| compound | space group | system | experimental value | theory | remark | maximum zone-center phonon frequency (no LO-TO splitting) [cm-1] |
|---|---|---|---|---|---|---|
| B3 TiN | - | - | - | SevenNet-0 (machine-learned potential) | without LO-TO splitting | 415 |
| orthorhombic HfSiO₄ | Cmmm | - | HfSiO4 (I41/amd): highest zone-centre phonon = 1018 cm⁻¹ (Raman spectroscopy) | PBEsol | without LO-TO splitting | 850 |
| rhombohedral Al₃InMg₂O₈ | R-3m | - | - | SevenNet-l3i5 (machine-learned potential) | without LO-TO splitting | 669 |
| orthorhombic SnMg₃Se₂Te₂ | Pmmm | - | - | PET-MAD-S 1.6 (machine-learned potential) | without LO-TO splitting | 270 |
| orthorhombic NbTaP₂ | Imm2 | (001) plane strained biaxially by +1.6% | - | PBE | without LO-TO splitting | 387 |
| Ga2AlAs3 | I-4m2 | - | - | PBEsol | without LO-TO splitting | 373 |
| rhombohedral InS | R3m | in the InSe lattice | unstrained InS (Pnnm): highest zone-centre phonon = 317.6 cm⁻¹ (single crystal, 300 K, Raman scattering) | PBE+D3(BJ) | without LO-TO splitting | 259 |
| tetragonal GaIn₂Sb₃ | I-4m2 | - | - | r2SCAN | without LO-TO splitting | 210 |
| hexagonal AlScY₂O₆ | P-6m2 | (0001) plane strained biaxially by -0.5% | - | PBEsol | without LO-TO splitting | 817 |
| rhombohedral GaInSc₂O₆ | R3 | - | - | SevenNet-l3i5 (machine-learned potential) | without LO-TO splitting | 616 |
| hexagonal Ga₂Th | P6/mmm | (0001) plane strained biaxially by +1.5% | - | PBEsol | without LO-TO splitting | 248 |
| AlB2-type MoB₂ | - | (0001) plane strained biaxially by -3% | - | BLYP | without LO-TO splitting | 904 |
| rock-salt InP | Fm-3m | - | InP (F-43m): highest zone-centre phonon = 304 cm⁻¹ (at room temperature, by Raman scattering, on a single crystal) | r2SCAN | without LO-TO splitting | 155 |
| orthorhombic Ga₄As₃Sb | Pmm2 | - | - | GFN1-xTB (tight binding) | without LO-TO splitting | 225 |
| tetragonal PdCoK₂F₆ | P4/mmm | - | - | CHGNet 0.3.0 (machine-learned potential) | without LO-TO splitting | 414 |
| hexagonal AlGaIn₂Se₆ | P-6m2 | - | - | SevenNet-0 (machine-learned potential) | without LO-TO splitting | 323 |
| tetragonal Al₂LuYO₆ | I-42m | - | - | PBEsol | without LO-TO splitting | 792 |
| orthorhombic SnSiO₄ | Cmmm | pressure: 8 GPa | - | MACE-MPA-0+D3(BJ) (machine-learned potential) | without LO-TO splitting | 878 |
| trigonal Al₃Ga₃As₅P | P3m1 | - | - | PET-OMat-S (machine-learned potential) | without LO-TO splitting | 419 |
| tetragonal HfZrO₄ | P4/mmm | pressure: 10 GPa | - | PBEsol | without LO-TO splitting | 715 |
| monoclinic Zr₂As₃PS₁₂ | Pm | strained +2.25% in shear between [001] and [010] | - | PBE | without LO-TO splitting | 607 |
| beta-CuI | P6₃mc | - | CuI (F-43m): highest zone-centre phonon = 126 cm⁻¹ (300 K, inelastic neutron scattering) | GFN1-xTB (tight binding) | without LO-TO splitting | 177 |
| orthorhombic TaHfSi | Pnma | - | - | PBE | without LO-TO splitting | 393 |
| tetragonal NbP | I4₁md | (001) plane strained biaxially by +1% | unstrained NbP (non-centrosymmetric body-centred tetragonal (NbAs type), I41md): highest zone-centre phonon = 389.2 cm⁻¹ (single crystal, 300 K, polarized micro-Raman) | PBE | without LO-TO splitting | 380 |